Calculated properties

According to MACE-MPA-0 (machine-learned potential), NiIn2 (P-3m1) (remark: without LO-TO splitting) has a highest phonon wavenumber at q = 0 (without LO–TO splitting) of 174 cm^-1.

According to PBE+U, Lu3ScV4O16 (C222, orthorhombic) has a lattice parameter a of 6.260 angstrom, a b-axis lattice constant of 9.918 angstrom and a unit cell dimension c of 9.927 angstrom.

According to PET-OMat-S (machine-learned potential), SnSi5C6 (P3m1, trigonal) has a Voigt–Reuss–Hill shear modulus of 150.7 GPa, a polycrystalline Young's modulus (Hill) of 354.7 GPa, an elastic stiffness constant C11 of 394.0 GPa, an elastic stiffness constant C12 of 85.44 GPa, an elastic stiffness constant C13 of 54.50 GPa and an elastic stiffness constant C33 of 471.0 GPa.

At the PET-OMat-S (machine-learned potential) level, Pb2SiGe3 (Cm) shows an atomic volume of 28.9 A^3/atom.

At the r²SCAN level, LiV2O4 (Fd-3m, cubic) shows an atomic volume of 9.9 A^3/atom. As measured, LiV2O4 (Fd-3m) has a volume of 10.00 Å³/atom (295 K, diffraction).

At the LDA level, W2Re2S3Se5 (P3m1) shows an average DOS within approximately ±0.4 eV of the Fermi level of 0.445 states/eV per atom.

At the PET-OMat-S (machine-learned potential) level, CuAu-ordered GaAlAs2 (under uniaxial strain of +1% in the [001] direction) (remark: without LO-TO splitting) shows a highest phonon wavenumber at q = 0 (without LO–TO splitting) of 358 cm^-1.

At the PBEsol level, Hf3ZrO8 (Pmm2, orthorhombic) (remark: doubtful: the result may have an error that comes from the set-up or the analysis) shows an electron effective mass of 0.95 m_e.

According to PBE+D3(BJ), Au2ClBr (I4_1md, tetragonal) has a computed bandgap of 2.01 eV.

According to PBEsol, Sc2AlN3 (Immm) (remark: doubtful) has a lowest optical phonon frequency at Γ (imaginary shown as negative) of 125.0 cm^-1.

At the LDA level, an atomically thin sheet of Mo2SSe3 (uniaxially strained by +3.2% along a shortest lattice vector, transverse dimensions unchanged) shows a computed minimum vertical band gap of 1.497 eV.

At the r²SCAN level, KBiTe2 (R-3m, rhombohedral) shows a static dielectric constant of 34.5.

At the rSCAN level, Ga5P4As (I-4m2, tetragonal) shows an atomic volume of 20.7 A^3/atom.

At the B3LYP level, SnGe3Se3Te (Pm, monoclinic) shows a computed minimum vertical band gap of 1.321 eV.

At the PBE level, Li2Cd4PtNi (R-3m, rhombohedral) shows a formation enthalpy of -0.29 eV per atom.

According to PBEsol, Ba2SrTi3O9 (Cmmm, orthorhombic) ((001) in-plane biaxial strain of +3%) has a d_max from O to its first coordination shell of 2.061 angstrom and a strain perpendicular to the (001) plane of -1.828 %.

According to rSCAN, Ta2NbSi6 (C222, orthorhombic) (+6.75% shear, axes [100] and [001]) has an average DOS within approximately ±0.2 eV of the Fermi level of 0.362 states/eV per atom.

At the r²SCAN level, Ga4Cl7 (R-3m, rhombohedral) (at 2 gigapascals) shows an atomic volume of 24.4 A^3/atom.

At the PET-OMat-S (machine-learned potential) level, GaYN2 (R3m, rhombohedral) shows an atomic volume of 15.2 A^3/atom.

At the SevenNet-l3i5 (machine-learned potential) level, TiMoN2 (Pmm2, orthorhombic) shows a Voigt–Reuss–Hill shear modulus of 104.8 GPa, a polycrystalline Young's modulus (Hill) of 277.1 GPa, a polycrystalline Poisson's ratio ν (Hill average) of 0.322, a longitudinal sound speed in the polycrystalline material of 7.561 km s⁻¹, a transverse acoustic velocity vT in polycrystalline form of 3.873 km s⁻¹ and a θD from the mean sound velocity of 595.3 K.

According to r²SCAN, AgIn (Pm) (+0.8% biaxial strain in the (001) plane) has an atomic volume of 21.0 A^3/atom.

At the r²SCAN level, PdNiSi2 (Pmn2_1, orthorhombic) shows an average DOS within approximately ±0.2 eV of the Fermi level of 0.277 states/eV per atom.

According to PBE, MgZnSe2 (P3m1) has a hole eff. mass (directional harmonic avg.) of 0.345 m_e.

At the r²SCAN level, Ba2InNiO5 (Fmmm) shows a maximum local spin moment of 1.520 μB.